Calculated properties

Q: What does r²SCAN+rVV10 give for MgNi4Sb in C2/m?
A: The V/N is 12.7 Å^3/atom.

Q: What does HSE06+D3 give for CaSSe in Cmcm?
A: The mass density is 3.320 g/cc, the mean distance to the closest neighbouring atom is 2.489 Å, the length of lattice vector a is 3.876 Å, the b-axis lattice constant is 20.16 Å, the length of lattice vector c is 3.869 Å and the avg. NN distance at the Ca site (9 neighbors) is 3.054 Å.

Task: estimate the HSE06 result for As2BaCa in P-6m2 (+1% uniaxial strain along [1-100]).
Answer: calculated direct gap Eg,dir 1.129 eV, energy relative to the unstrained structure 0.598 meV per atom and axial stress under uniaxial loading (tensile positive) 0.613 GPa

Task: estimate the GW (G0W0@r²SCAN) result for Ag2Se2Sr in P-3m1.
Answer: calculated electronic band gap 1.53 eV

Q: What does PET-MAD-S 1.6 (machine-learned potential) give for In2PSb in R3m?
A: The single-crystal elastic constant C44 is 21.50 GPa, the Poisson's ratio (Voigt–Reuss–Hill average) is 0.300, the calculated Vickers hardness (empirical relation) is 3.601 GPa, the longitudinal sound speed in the polycrystalline material is 3.980 km/s, the transverse sound velocity vt of the polycrystalline aggregate is 2.126 km/s and the Debye temperature (elastic) is 227.3 K.

Q: What does vdW-DF3-opt2 give for Hf2RhZr in P4/mmm?
A: The ΔHf is -0.47 eV atom⁻¹.

Task: estimate the HISS+SOC result for BeHg2Te3 in P3m1.
Answer: calculated direct gap Eg,dir 0.640 eV

Task: estimate the r2SCAN result for VZn3 in Pm-3m.
Answer: V/N 13.6 Å^3/atom
When VZn3 (Pm-3m) is measured, the volume is 14.24 Å³/atom (diffraction).

Task: estimate the PBEsol+DMFT result for NbRhSn in F-43m.
Answer: highest long-lived on-site d-electron moment in the paramagnetic (PM) phase 0.060 μB and largest unscreened (instantaneous) d-shell local moment 1.741 μB

Q: What does MACE-MPA-0 (machine-learned potential) give for CdHgSeTe in Pm (-1.6% uniaxial strain along [001])?
A: The V/N is 33.5 Å^3/atom.

Task: estimate the PBEsol result for Al2InNP2 in P3m1 (at 4 GPa) (remark: without LO-TO splitting).
Answer: ω_max(Γ) 703 cm⁻¹

Q: What does HSE06 give for Co2HfSi2 in I4/mmm?
A: The V/N is 13.0 Å^3/atom.

Task: estimate the HSE06 result for NaS (disodium disulfide) in Immm.
Answer: calculated direct gap Eg,dir 2.690 eV

Task: estimate the HSE06 result for B2GaP3 in P3m1 (remark: doubtful: it includes the strain energy of another functional's geometry).
Answer: ΔHf -0.24 eV atom⁻¹

Q: What does rVV10 give for orthorhombic copper(II) telluride (+4.5% biaxial strain in the (001) plane, other dimensions held)?
A: The ⟨vF⟩ is 5.512 10⁵ m/s, the energy relative to the unstrained structure is 23.32 meV per atom and the direction-averaged in-plane stress σip (positive for tension) is 3.057 GPa.

Q: What does rVV10 give for GaIn3Se2Te2 in R3m (+1.5% shear strain between [1-100] and [11-20]) (remark: without LO-TO splitting)?
A: The ω_max(Γ) is 223 cm⁻¹.

Task: estimate the mBEEF result for LaNaSSe in C2/m.
Answer: formation energy referenced to the R-3m phases of NaLaSe2 and NaLaS2 6.898 meV per atom

Q: What does PET-MAD-S 1.6 (machine-learned potential) give for AuCd5Pd2 in Cmmm?
A: The ΔHf is -0.28 eV atom⁻¹.

Task: estimate the SevenNet-l3i5 (machine-learned potential) result for Ca2IrZn6 in P-3m1.
Answer: single-crystal elastic constant C44 17.57 GPa, Poisson's ratio (Voigt–Reuss–Hill average) 0.372, longitudinal sound speed in the polycrystalline material 3.436 km/s, transverse sound velocity vt of the polycrystalline aggregate 1.551 km/s and Debye temperature (elastic) 196.7 K

Task: estimate the r2SCAN result for Hf2Ti2CN3 in P-3m1 (on the lattice of Hf2Zr2CN3).
Answer: mean distance to the closest neighbouring atom 2.276 Å and avg. NN distance at the Ti site (6 neighbors) 2.258 Å

Q: What does MACE-MPA-0 (machine-learned potential) give for Li2TlAsI6 in R-3?
A: The V/N is 39.6 Å^3/atom.

Q: What does HSE12s+SOC give for Pb4Cd2S3Se3 in C2/m?
A: The calculated direct gap Eg,dir is 0.812 eV.

Q: What does PBEsol give for cuprite (dicopper oxide) (+2.25% uniaxial strain along [111], other dimensions held)?
A: The energy relative to the unstrained structure is 2.664 meV per atom and the axial stress under uniaxial loading (tensile positive) is 2.999 GPa.

Task: estimate the r²SCAN+D3(BJ) result for As3S6Sc in R3m.
Answer: mass density 3.766 g/cc, mean distance to the closest neighbouring atom 2.515 Å, length of lattice vector a 3.628 Å, length of lattice vector c 53.62 Å and mean radius of the first coordination shell around the sulfur site 2.584 Å

Task: estimate the MS2 result for Ga4BiSb3 in P-43m.
Answer: density of electronic states g(E) within roughly 0.4 eV on either side of the Fermi level 0.051 states/eV per atom

Q: What does PBEsol give for LaSF (lanthanum fluoride sulfide) in R-3m?
A: The calculated electronic band gap is 2.82 eV.
When LaSF (P4/nmm) is measured, the band gap is 2.8 eV (optical absorption edge).

Q: What does HSE06 give for F6K2S in Fm-3m?
A: The V/N is 16.0 Å^3/atom.

Q: What does PBEsol give for ZrS2 (zirconium(IV) sulfide) in Fd-3m?
A: The V/N is 22.8 Å^3/atom.

Q: What does SCAN give for IO6PtRb in P312?
A: The calculated electronic band gap is 2.57 eV.

Q: What does r²SCAN+rVV10 give for CuFrS in Cmcm?
A: The V/N is 34.0 Å^3/atom.

Q: What does LDA give for CuGa2Ru in P4/mmm (on the lattice of RuIrGa2)?
A: The density of electronic states g(E) within roughly 0.2 eV on either side of the Fermi level is 0.494 states/eV per atom and the ⟨vF⟩ is 5.349 10⁵ m/s.

Q: What does HSE06 give for Al2InIr3 in P4/mmm?
A: The V/N is 14.4 Å^3/atom.